Calculated properties

Au2Pt2Pd (space group Pmmn) by r²SCAN → energy of formation -0.02 eV per atom
In4AgCs (space group P4/nmm) by r²SCAN+rVV10 → energy of formation -0.14 eV per atom
Ti15AuO32 (space group P-1) by r²SCAN → energy of formation -3.08 eV per atom
K2CdSnO4 (space group I-4) by r²SCAN → energy of formation -1.60 eV per atom
Os3RuLa2 (space group R-3m) by r²SCAN → energy of formation -0.07 eV per atom
Ir3Y (space group Pbcm) by r²SCAN → energy of formation -0.66 eV per atom
B25C6N25 (space group P-6m2) by HSE06 → energy of formation -1.19 eV per atom
NbRuO4 (space group I4_1md) by r²SCAN → energy of formation -2.12 eV per atom
Bi4PtRh3BaK (space group P1) by r²SCAN+rVV10 → energy of formation -0.38 eV per atom
Sc3Ti3N5 (space group C2/m) by PBEsol → energy of formation -1.87 eV per atom
AlNi2LiO6 (space group C2/m) by r²SCAN+U+rVV10 → energy of formation -1.63 eV per atom
Sc3Ge6SbTe12 (space group P-1) by r²SCAN+rVV10 → energy of formation -0.49 eV per atom
SnNiSi2As4 (space group I-42m) by HSE06+D3 → energy of formation -0.04 eV per atom
IrOsSbTeS2 (space group P21), no spin by r²SCAN+rVV10 → energy of formation -0.36 eV per atom
Co3Si5 (space group R-3m) by r²SCAN → energy of formation -0.41 eV per atom
Al5As3Se3 (space group Cm) by r²SCAN+rVV10 → energy of formation -0.76 eV per atom
Mn5O8 (space group P6_3mc) by r²SCAN+U → energy of formation -1.94 eV per atom
Ni5Ir10Au3 (space group P-3m1) by r²SCAN → energy of formation 0.06 eV per atom
BiSb3Te6 (space group R-3m) by r²SCAN+D4 → energy of formation -0.17 eV per atom
SnFeMo (space group F-43m) by r²SCAN → energy of formation 0.23 eV per atom
Cu3RhMg2 (space group P6_3/mmc) by r²SCAN → energy of formation -0.19 eV per atom
PaON (space group Pnma) by optB86b-vdW → energy of formation -2.95 eV per atom
TiHfO4 (space group P2/c) by r²SCAN+U → energy of formation -3.58 eV per atom [measured: TiHfO4 (orthorhombic alpha-PbO2 type, disordered, Pbcn): formation enthalpy -2034 kJ/mol (powder, 298 K, oxide-melt solution calorimetry with tabulated oxide enthalpies)]
Co2Y3B2N3 (space group I4/mmm) by r²SCAN → energy of formation -1.31 eV per atom
Th3Pr5N8 (space group R-3m) by r²SCAN → energy of formation -1.66 eV per atom
Co6GeSi (space group P-3m1) by r²SCAN → energy of formation -0.04 eV per atom
Fe3Si4O12H2 (space group P1) by r²SCAN+U+rVV10 → energy of formation -2.37 eV per atom [measured: Fe3Si4O12H2 (Fe-talc): formation enthalpy -4799 kJ/mol (298 K)]
Nb3LaO6 (space group P6_3/mcm) by r²SCAN → energy of formation -2.99 eV per atom
alpha-Li2IrO3 (space group C2/m) by r²SCAN → energy of formation -1.56 eV per atom
AgRhMn2 (space group P4/mmm) by r²SCAN → energy of formation -0.27 eV per atom
Zr2RbSeS3 (space group Cmcm) by r²SCAN+rVV10 → energy of formation -1.71 eV per atom
V4FeMn15N20 (space group P4/m) by r²SCAN → energy of formation -0.67 eV per atom